* CuO (P4₂/mmc): SevenNet-l3i5 (machine-learned potential) volume 11.1 Å³/atom; vs expt.: CuO (C2/c): volume = 9.85 Å³/atom (diffraction)